DFT results

## ordered PbGe0.5Si2.5 (Cm, #8)
DFT-r2SCAN results
density of states within about 0.2 eV of the Fermi level: 0.065 states/eV per atom

## MgBa2TeO6 (Fm-3m), on the lattice of MgPb2TeO6
DFT-r2SCAN results
mean electron effective mass: 0.39 m_e

## 4H-Ge (P6_3/mmc, #194), at 8 GPa
Tersoff (force field) results
volume: 20.7 Å³/atom
observed: Ge (Fd-3m) at ambient pressure: volume 22.63 Å³/atom (diffraction)

## AgCl2Rb (P4/mmm, #123)
vdW-DF results
volume: 31.3 Å³/atom